{"formula": "CsInCl3", "sg": "I4/m", "xc": "HSE", "volume [Å³/atom]": 33.4}
{"formula": "rhombohedral Bi2Te3", "sg": "R-3m", "xc": "r2SCAN+D3", "volume [Å³/atom]": 35.0, "observed": "volume = 33.95 Å³/atom (diffraction)"}
{"formula": "Sr2YNbO6", "sg": "P2_1/c", "xc": "RPBE", "volume [Å³/atom]": 14.7, "observed": "volume = 14.05 Å³/atom (293 K, diffraction)"}
{"formula": "hexagonal close-packed Tl", "xc": "AM05", "volume [Å³/atom]": 29.0, "observed": "volume = 28.04 Å³/atom (5 K, diffraction)"}
{"formula": "Ti3SiC2", "sg": "P6_3/mmc", "xc": "r2SCAN+D3", "volume [Å³/atom]": 11.8, "observed": "volume = 12.06 Å³/atom (diffraction)"}
{"formula": "cubic perovskite KNiF3", "xc": "LDA", "volume [Å³/atom]": 11.9}
{"formula": "Nb5Ge3", "sg": "I4/mcm", "xc": "rVV10", "volume [Å³/atom]": 17.2}
{"formula": "NaGe3P3", "sg": "Pmc2_1", "xc": "r²SCAN", "volume [Å³/atom]": 22.8, "observed": "volume = 22.51 Å³/atom (93 K, diffraction)"}
{"formula": "FeB-type ThSi", "xc": "AM05", "volume [Å³/atom]": 23.4, "observed": "volume = 24.08 Å³/atom (diffraction)"}
{"formula": "Ca12Al14O33", "sg": "I-4", "xc": "RPBE", "volume [Å³/atom]": 15.4}
{"formula": "orthorhombic IrSi", "xc": "PET-OMATPES (a learned potential that was trained on r2SCAN), at its own relaxed structure and not DFT's", "volume [Å³/atom]": 14.2, "observed": "volume = 13.99 Å³/atom (diffraction)"}
{"formula": "α-Ce3Al", "xc": "rVV10", "volume [Å³/atom]": 26.7, "observed": "volume = 29.27 Å³/atom (diffraction)"}